Simulation summary

## zinc-blende GaAs in F-43m, +1.5% uniaxial strain along [001]
BLYP results
strain energy: 1.102 meV atom⁻¹
uniaxial stress σ (positive in tension): 0.958 GPa

## BaSn2I6 in R-3m
optB88-vdW results
cell volume per atom: 45 Å³ per atom

## Ge2Si in I41/amd, +2% biaxial strain in the (110) plane, other dimensions held
LDA results
calculated lowest direct bandgap: 0.427 eV

## VAs2 in P6422
PET-OMat-S (machine-learned potential) results
remark: without LO-TO splitting
top zone-centre optical mode: 204 cm^-1

## In3Ga3Al2N8 in R3m
r²SCAN results
cell volume per atom: 13 Å³ per atom

## boron nitride (BN) in F-43m, #216, +3.6% strain applied along the [111] axis
LDA results
cell volume per atom: 6 Å³ per atom
measured: unstrained BN (F-43m): volume = 5.91 Å³/atom (diffraction)

## CaSiP₂O₈ in C2/m, #12
GGA-PBEsol results
remark: doubtful
direction-averaged hole mass m_h (harmonic mean): 1.741 m_e

## GaBP2 in P-4m2
PET-OMAD-S (machine-learned potential) results
minimum optical phonon frequency ω_min at the Γ point (imaginary modes negative): 157.9 cm^-1
isotropic average of the lattice thermal conductivity tensor at 300 K: 80.55 W/(m·K)
lattice thermal conductivity perpendicular to the c axis at 300 K: 91.91 W/(m·K)
c-axis κ_lat at 300 K: 57.83 W/(m·K)
average lattice thermal conductivity of the isotopically pure crystal at 300 K: 88.22 W/(m·K)